Calculated properties

orthorhombic VTiCsF<sub>6</sub> (Imma, No. 74), transition: Curie by r2SCAN fit to orders -> Weiss temperature θ from a fit to spin-configuration energies 96 K, magnon band width W<sub>mag</sub> (fit to spin configurations) 78 meV, spin-wave stiffness D from energy mapping 77 meV Å²
tetragonal Ga<sub>4</sub>Sr (I4/mmm, No. 139) by DFT-PBE -> E<sub>form</sub> -0.42 eV/atom
tetragonal ordered Cs<sub>0.5</sub>Rb<sub>0.5</sub>FeO<sub>2</sub> (I-4, No. 82) by DFT-r2SCAN -> volume per atom 17.6 Å³/atom
orthorhombic Ta<sub>2</sub>CaS<sub>4</sub> (Pnnm, No. 58) by DFT-r2SCAN -> E<sub>form</sub> -1.58 eV/atom
A15 V3Sb (Pm-3n) by DFT-PBE -> volume per atom 15.0 Å³/atom; vs lab value: volume = 15.07 Å³/atom (diffraction)
tetragonal CaBaNH (P4/nmm, No. 129) by DFT-r2SCAN -> calculated VBM–CBM gap 1.66 eV
rhombohedral Sc<sub>4</sub>Ba<sub>3</sub>O<sub>9</sub> (R-3m, No. 166) by DFT-PBE -> E<sub>form</sub> -3.22 eV/atom
monoclinic Mn<sub>3</sub>NiMgO<sub>8</sub> (Cm, No. 8) by DFT-PBE -> E<sub>form</sub> -1.71 eV/atom
BaOs2O6 (Cmmm) by DFT-r2SCAN -> maximum on-site magnetic moment 0.89 μ_B, magnetisation μ<sub>0M</sub> 0.00 T, ferromagnetic stabilization energy relative to the lowest competing magnetic order -153 meV per magnetic atom
monoclinic ThLa<sub>3</sub>PSe<sub>5</sub> (P2<sub>1</sub>/m, No. 11) by r2SCAN+rVV10 -> magnetization M 0.00 μB/atom
trigonal Sn<sub>3</sub>Pt<sub>2</sub>PdTi<sub>3</sub> (P3m1, No. 156) by DFT-HSE06 -> calculated VBM–CBM gap 1.10 eV
monoclinic Bi<sub>2</sub>AgKO<sub>4</sub> (C2, No. 5) by DFT-HSE06 -> calculated direct band gap 2.25 eV
hexagonal Au<sub>2</sub>LaCaGe<sub>2</sub> (P-6m2, No. 187) by DFT-r2SCAN -> magnetization M 0.00 μB/atom
monoclinic Cd<sub>3</sub>O<sub>2</sub>Cl<sub>2</sub> (P2<sub>1</sub>/c, No. 14) by DFT-r2SCAN -> VB-edge O(p) orbital fraction 66 %
CsSc(SeO4)2 (P-3m1) by DFT-HSE06 -> calculated VBM–CBM gap 6.05 eV
Fe2VO4 (P2/m) by DFT-r2SCAN -> maximum on-site magnetic moment 3.73 μ_B, magnetisation μ<sub>0M</sub> 1.14 T, Fermi-level spin polarization magnitude 100 %, ferromagnetic stabilization energy relative to the lowest competing magnetic order -97 meV per magnetic atom; vs lab value: Fe2VO4 (spinel, Fd-3m): saturation moment per atom = 0.109 μB (4 K)
rhombohedral ZnYPO (R-3m, No. 166) by DFT-PBE -> volume per atom 16.7 Å³/atom
Ni5SnSi4 (Cmc21) by DFT-PBEsol -> E<sub>form</sub> -0.51 eV/atom
monoclinic CdNa<sub>2</sub>Se<sub>2</sub> (P2<sub>1</sub>/m, No. 11) by r2SCAN+rVV10 -> magnetization M 0.00 μB/atom
B1 manganous oxide by r2SCAN+U+rVV10 -> E<sub>form</sub> -1.98 eV/atom; vs lab value: formation enthalpy = -385.2 kJ/mol (powder, tabulated thermochemical value)
monoclinic Ti<sub>3</sub>Ca<sub>2</sub>O<sub>8</sub> (C2/m, No. 12) by G0W0@r2SCAN, before the exciton -> calculated fundamental gap from G0W0 without electron–hole interaction 4.89 eV
Al2SiCN2 (Cmc21) by DFT-r2SCAN -> ρ 3.25 g/cm3, decomposition energy ΔE<sub>d</sub> (compound minus competing phases) 39 meV/atom, cohesive energy 5.99 eV/atom
BaAl2Ge2 (I4/mmm), (001) surface by DFT-PBE -> surface energy γ 0.43 J/m^2
rhombohedral InKS<sub>2</sub> (R-3m, No. 166) by r2SCAN+rVV10 -> E<sub>form</sub> -1.15 eV/atom
monoclinic AuPbF<sub>8</sub> (C2/m, No. 12) by DFT-PBE -> E<sub>form</sub> -1.32 eV/atom
rhombohedral CuLa<sub>2</sub>Br (R-3m, No. 166), no spin by DFT-r2SCAN -> shear modulus 16 GPa, Young's modulus 42 GPa
tetragonal HoTa4C5 (I4/m, #87) by DFT-PBE -> volume per atom 11.8 Å³/atom
tetragonal RbOH·2H<sub>2</sub>O (I4mm, No. 107) by r2SCAN+rVV10, harmonic -> minimum optical phonon frequency at q = 0 (r2SCAN, imaginary given as negative) 100 cm^-1, highest Γ-point phonon frequency without LO-TO splitting (r2SCAN) 3776 cm^-1, min. cell-doubling phonon freq. (r2SCAN, imaginary as negative) 43 cm^-1, phonon ω<sub>min</sub> (r2SCAN, negative if imaginary, else 0) 0 cm^-1, ω<sub>max</sub> (r2SCAN) 3779 cm^-1, average phonon frequency (r2SCAN) 1051 cm^-1
tetragonal FeCuBr<sub>4</sub> (P-42c, No. 112) by r2SCAN+rVV10 -> E<sub>form</sub> -0.61 eV/atom
hexagonal NbZr<sub>2</sub>NiTe<sub>6</sub> (P6<sub>3</sub>22, No. 182) by DFT (LDA) -> magnetization M 0.00 μB/atom
rhombohedral NaSbTe<sub>2</sub> (R-3m, No. 166) by r2SCAN+rVV10 -> shear modulus 20 GPa, Young's modulus 51 GPa
ThCr2Si2-type Co<sub>2</sub>TlS<sub>2</sub> (I4/mmm, No. 139) by DFT-PBE -> volume per atom 18.2 Å³/atom; vs lab value: volume = 18.13 Å³/atom (diffraction)